DFT results

Mg3CdS4 in P-43m, cubic, -1.5% uniaxial strain parallel to [001] | HSEsol | volume 22.8 Å³/atom
RbIrS2 in R-3m, rhombohedral | MACE-MPA-0+D3(BJ) (machine-learned potential) | elastic constant C44 31.34 GPa | Poisson's ratio (Hill average) 0.282 | longitudinal speed of sound in a polycrystal 4.202 km/s | transverse speed of sound in a polycrystal 2.316 km/s | elastic Debye temperature 279.0 K
Cu2HgGeS3Se in Cm, monoclinic | DFT-r2SCAN | formation energy -0.37 eV/atom
SnSi7 in I-42m, tetragonal, under 1 GPa pressure | DFT-r2SCAN | lattice constant a 5.556 Å | lattice constant c 11.09 Å | density 3.058 g/cm³ | mean distance to the nearest neighbour 2.373 Å | shortest distance from Sn to its first shell of neighbours 2.551 Å | longest distance from Sn to its first shell of neighbours 2.551 Å
GeSi9C2 in Pmm2, orthorhombic, +1.6% uniaxial strain parallel to [100] | PET-MAD-S 1.6 (machine-learned potential) | energy relative to the unstrained cell 1.753 meV/atom | uniaxial stress, positive in tension 2.369 GPa
CaAl2O4 in P2_1/m, monoclinic, ε_biax = -1.6% in the (001) plane | DFT-r2SCAN (remark: without LO-TO splitting) | highest zone-center phonon 806 cm-1
CsLiZnS2 in I-4m2, tetragonal | PBE0 | volume 23.3 Å³/atom
TaPd2 in Immm, orthorhombic | DFT-r2SCAN | volume 15.5 Å³/atom [expt.: volume = 15.36 Å³/atom (diffraction)]
ZnS in P4_2/mnm, tetragonal | AM05 | volume 20.8 Å³/atom [expt.: ZnS (4-layer polytype, P63mc): volume = 19.81 Å³/atom (diffraction)]
La2NiAg in R3m | vdW-DF | formation energy -0.23 eV/atom
TiSiO4 in F-43m, +1.5% biaxial strain in the (001) plane | rigid-ion Morse (force field) | energy relative to the unstrained cell 2.435 meV/atom | mean in-plane stress, positive in tension 1.297 GPa
PtTe in R-3m, +1.2% uniaxial strain along [1-100] | N12-SX | density of states within about 0.2 eV of the Fermi level 0.376 states/eV per atom | mean Fermi velocity 9.500 10⁵ m/s
MgTe in F-43m | DFT-PBEsol | volume 33.4 Å³/atom [expt.: MgTe (P63mc): volume = 32.42 Å³/atom (diffraction)]
vacancy-ordered double perovskite Rb2PdBr6 in Fm-3m, cubic | HSE06@PBE | calculated smallest direct gap 1.465 eV
LuScV2O8 in I-4m2, tetragonal | SCAN (remark: doubtful: it includes the strain energy of another functional's geometry) | energy of mixing from ScVO4 and LuVO4 in the I41/amd structure 6.813 meV/atom
CsF2 in I4/mmm, tetragonal | HISS | density of states within about 0.2 eV of the Fermi level 0.354 states/eV per atom | mean Fermi velocity 6.463 10⁵ m/s